[r2SCAN0] Cs2BaClI3 (Immm): cell volume per atom = 55.9 Å³/atom
[DFT-PBEsol] hexagonal Zr4SnC2Sb (P-6m2): cell volume per atom = 17.6 Å³/atom
[DFT (r2SCAN)] monoclinic ordered Sn0.5Si3.5C (Cm): cell volume per atom = 17.0 Å³/atom
[DFT-PBEsol] L21 TaCo2Al, under biaxial strain of +1% in the (110) plane: cell volume per atom = 12.9 Å³/atom
[DFT-PBEsol] Cd2Hf3O8 (C2/m): cell volume per atom = 13.8 Å³/atom
[r2SCAN+D4] triclinic C18H4Cl4As4S4 (P-1): cell volume per atom = 16.1 Å³/atom
[DFT (LDA)] tetragonal V2CrTi (P4/mmm): cell volume per atom = 12.7 Å³/atom
[SevenNet-0+D3(BJ) (machine-learned potential)] hexagonal Bi2Si3Se9 (P63/m): cell volume per atom = 29.5 Å³/atom
[DFT-PBEsol] monoclinic CoPtNi2Si4 (Pm): cell volume per atom = 12.5 Å³/atom
[hybrid DFT (HSE06)] monoclinic Ni6Mn5Fe (C2/m) (remark: doubtful: it relaxed to a cell whose proportions differ from the given one's by over 8%): cell volume per atom = 13.0 Å³/atom
[DFT (r2SCAN)] orthorhombic Cu2AlBSe4 (Ama2): cell volume per atom = 19.3 Å³/atom
[SevenNet-l3i5 (machine-learned potential)] Pb3Mg3S2Se4 (P-3m1): cell volume per atom = 24.4 Å³/atom
[rVV10] monoclinic C2H4N2Te2 (P21/c): cell volume per atom = 15.9 Å³/atom
[DFT-PBEsol] cubic Mg2RuH6 (Fm-3m), under an applied pressure of 6 GPa: cell volume per atom = 7.4 Å³/atom
[r2SCAN0] trigonal PbMg2Se2Te (P3m1): cell volume per atom = 24.8 Å³/atom
[rev-vdW-DF2] NbW3S7Se (P3m1), -1.5% biaxial strain in the (0001) plane: cell volume per atom = 18.1 Å³/atom
[DFT (r2SCAN)] trigonal Nb3Mn5Co3Zn (P3m1) (remark: doubtful): cell volume per atom = 13.3 Å³/atom
[BEEF-vdW] rhombohedral Rh2Li3 (R-3m), under an applied pressure of 4 GPa: cell volume per atom = 14.2 Å³/atom
[DFT-PBEsol] cubic Ca2AlNbO6 (Fm-3m): cell volume per atom = 11.2 Å³/atom
[hybrid DFT (HSE06)] coesite (silicon dioxide), -1.6% uniaxial deformation along [001]: cell volume per atom = 11.5 Å³/atom; vs lab value: unstrained SiO2 (C2/c): volume 11.45 Å³/atom (diffraction)
[DFT-PBEsol] monoclinic Li2CuSbS4 (Pc), under biaxial strain of +2% in the (001) plane: cell volume per atom = 21.2 Å³/atom
[HISS] trigonal Sr3Nb2TiO9 (P-3m1): cell volume per atom = 12.5 Å³/atom
[rigid-ion Morse (force field)] tetragonal stannic oxide (I4/m): cell volume per atom = 15.1 Å³/atom; vs lab value: SnO2 (P42/mnm): volume 11.91 Å³/atom (diffraction)
[DFT (r2SCAN)] tetragonal bismuth tetroxide (P42/mnm): cell volume per atom = 15.4 Å³/atom; vs lab value: BiO2 (P21/m): volume 23.80 Å³/atom (298 K, diffraction)
[PET-OMat-S (machine-learned potential)] Ag3AlS4 (Pc): cell volume per atom = 22.5 Å³/atom
[DFT-PBEsol] Ga2TaSbO8 (Cmmm), at 3 GPa: cell volume per atom = 10.8 Å³/atom
[r2SCAN+rVV10] orthorhombic GaB2N2As (Fmm2): cell volume per atom = 12.3 Å³/atom
[r2SCAN+D3(BJ)-ATM] trigonal HgHfN2 (P3m1): cell volume per atom = 14.0 Å³/atom
[r2SCAN+D3(BJ)] rhombohedral InBi2Te4 (R-3m), R-3m ordering, 40% unlike pairs: cell volume per atom = 33.1 Å³/atom
[DFT (r2SCAN)] Ba2AuCuAs2 (P-6m2), at 2 GPa: cell volume per atom = 25.6 Å³/atom
[MACE-MPA-0 (machine-learned potential)] monoclinic scandium aluminate (P21/m): cell volume per atom = 12.2 Å³/atom; vs lab value: ScAlO3 (Pnma): volume 9.30 Å³/atom (283 K, diffraction)
[WC] rhombohedral Ge2C3 (R3m), under an applied pressure of 2 GPa: cell volume per atom = 11.0 Å³/atom